{"compound": "TaSiC2", "space_group": "P3m1", "system": "N substituting for C (next to 3 Si and 1 Ta), under +4.5% of biaxial strain in the (0001) plane (on the ordered crystal's own axes), 25% N", "method": "MS2", "electronic DOS in a window of about ±0.4 eV centered on the Fermi energy [states/eV per atom]": 0.417}
{"compound": "monoclinic GaAlO3", "space_group": "C2/m", "system": "neutral O vacancy (next to 3 Al and 1 Ga), 30-atom cell, from the pure elements", "method": "PBE+D3(BJ)", "remark": "doubtful: it includes the strain energy of another functional's geometry", "ΔEf [eV]": 5.2}
{"compound": "Li₅Cl₃Br₂", "space_group": "R3̄m", "method": "LDA", "remark": "without LO-TO splitting", "top zone-centre optical mode [cm⁻¹]": 401, "experimental value": "LiBr0.4Cl0.6 (alloy, Fm-3m): highest zone-centre phonon = 181 cm⁻¹ (film, 295 K, far-infrared transmission minimum)"}
{"compound": "CoPtRhCuAl₈", "space_group": "Cmmm", "method": "PBE", "formation energy per atom [eV per atom]": -0.4}
{"compound": "HgSnNP", "space_group": "P3m1", "system": "(11-20) surface, 7.9 Å film", "method": "PBEsol", "CBM depth below vacuum [eV]": 4.3}
{"compound": "ZrTiCu₂(110) surface", "space_group": "P4/mmm", "system": "t_film = 8.9 Å", "method": "PBE", "surface energy per unit area [J m-2]": 1.6}
{"compound": "Ge₃Si₇", "space_group": "P1", "system": "neutral germanium vacancy (VGe) (site 3 of 3), Ge-rich environment, 30 atoms per supercell", "method": "MACE-MPA-0 (machine-learned potential)", "ΔEf [eV]": 2.6}
{"compound": "hcp Y(112̄0) surface", "space_group": "P6₃/mmc", "system": "t_film = 3.6 Å", "method": "LDA", "remark": "doubtful: it includes the strain energy of another functional's geometry", "surface energy per unit area [J m-2]": 1.3}
{"compound": "Ga2AlN3", "space_group": "P63mc", "system": "neutral Ga vacancy (site 2 of 2), 36-atom cell", "method": "LDA", "calculated widest DOS gap near the Fermi level EF [eV]": 1.666, "calculated energy gap between occupied and unoccupied states [eV]": 0.161, "experimental value": "Ga2AlN3 (alloy, P63mc): band gap = 4.09 eV (film, photoluminescence peak)"}
{"compound": "MgHg2ZnS4", "space_group": "Pmm2", "method": "MACE-MPA-0+D3(BJ) (machine-learned potential)", "polycrystalline shear modulus in the Voigt-Reuss-Hill approximation [GPa]": 16.30, "modulus of elasticity (Hill average) [GPa]": 44.89, "polycrystalline Poisson's ratio ν (Hill average)": 0.377}
{"compound": "InGaSe₂", "system": "sheet", "method": "PBEsol", "remark": "doubtful", "ionisation energy [eV]": 5.9}
{"compound": "BiSbTe₃", "space_group": "R3m", "system": "sheet, layer number N = 1", "method": "SevenNet-l3i5+D3(BJ) (machine-learned potential)", "formation energy per atom [eV per atom]": -0.1}
{"compound": "Ge₉Si", "space_group": "Cm", "system": "gallium-for-germanium substitution (GaGe) (site 3 of 9), 1/27 substitution", "method": "PET-OMAD-S (machine-learned potential)", "energy of substitution [eV]": 0.0}
{"compound": "ScGaAl₂N₄", "space_group": "Pm", "system": "cadmium-for-gallium substitution (CdGa), 1/4 substitution", "method": "HSE06", "calculated widest DOS gap near the Fermi level EF [eV]": 3.414, "calculated energy gap between occupied and unoccupied states [eV]": 0.188, "net spin magnetization integrated over the cell [Bohr magnetons]": 1, "maximum local spin moment [Bohr magnetons]": 0.218}
{"compound": "In₅As₄Sb", "space_group": "I4̄m2", "system": "tin-for-indium substitution (SnIn) (site 1 of 3), doped with 20% tin", "method": "PBE+D3", "calculated energy gap between occupied and unoccupied states [eV]": 0.000}
{"compound": "MgLa2TiO6", "space_group": "P21/c", "system": "(010) surface, 8.4 Å film", "method": "PBEsol", "surface energy per unit area [J m-2]": 1.2}